Calculated properties

PMCA Cu2ZnSnSe4
functional: DFT-PBEsol
volume: 22.7 Å³ per atom
observed: Cu2ZnSnSe4 (I-42m): volume 22.93 Å³/atom (diffraction)

LaYNi8Ge2 in Immm, No. 71
functional: DFT (LDA)
density of states within about 0.4 eV of the Fermi level: 0.676 states/eV per atom